Relaxed structures from a DFT study of interstitial H in AlP (F-43m)

They can include metastable forms and reference structures, such as a clean host or a free molecule. Learned potentials proposed many of the starting structures, and made any amorphous part.

A periodic cell (Al27HP27, charge +1), relaxed in r2SCAN with forces of up to 0.62 eV/Å left:
55
Lattice="-8.2175 0 8.2175 0 8.2175 8.2175 -8.2175 8.2175 0" pbc="T T T"
Al -2.743 2.721 0.021
Al -5.488 5.45 0.054
Al -2.673 0.006 2.677
Al -8.234 10.939 2.748
Al -8.213 5.457 2.77
Al -2.758 5.458 2.762
Al -5.493 8.203 2.763
P -4.126 4.089 4.128
P -6.856 6.835 4.131
P -9.599 9.572 4.124
Al -5.492 5.458 5.495
Al -0.05 5.451 5.493
Al -8.201 8.225 5.487
Al -2.76 8.204 5.496
Al -10.984 10.929 5.486
Al -5.481 10.963 5.486
Al -10.85 5.437 5.624
P -6.862 4.091 6.865
P -4.129 6.836 6.859
P -9.562 6.89 6.901
P -12.346 9.544 6.855
P -6.854 9.61 6.856
P -9.621 12.295 6.862
Al -8.229 5.448 8.234
Al -2.766 5.458 8.216
Al -5.483 8.225 8.203
Al -13.723 10.922 8.226
Al -8.236 10.95 8.238
Al -8.238 16.414 8.242
Al -10.979 8.214 8.267
P -9.601 4.101 9.605
P -12.341 6.835 9.617
P -6.896 6.892 9.566
P -15.083 9.566 9.606
P -9.615 9.602 9.616
P -4.12 9.571 9.601
P -12.357 12.315 9.595
P -6.86 12.294 9.623
P -9.586 15.014 9.589
Al -5.621 5.437 10.854
Al -8.265 8.215 10.983
Al -5.483 10.929 10.985
Al -10.986 10.953 10.989
H -12.157 13.728 12.152
P -9.614 6.836 12.345
P -6.853 9.546 12.348
P -12.345 9.582 12.348
P -15.09 12.33 12.339
P -12.315 15.117 12.33
P -9.592 12.314 12.359
Al -8.223 10.921 13.727
Al -13.809 16.402 13.81
P -9.602 9.565 15.087
P -12.334 12.329 15.093
P -15.114 14.997 15.118
